First-principles data

Compound	Symmetry	lab value	Functional	Cell volume per atom [Å3/atom]
rhombohedral Li-Sn compound Li4Sn	R-3m	-	DFT-r2SCAN	18.0
BaIrSi	P213	-	DFT-PBE	24.7
tetragonal CuGaGeS4	I-4	-	HSEsol	19.6
tetragonal lithium silicide (LiSi)	P4/mmm	LiSi (I41/a): volume 15.70 Å³/atom (293 K, diffraction)	DFT-r2SCAN	13.7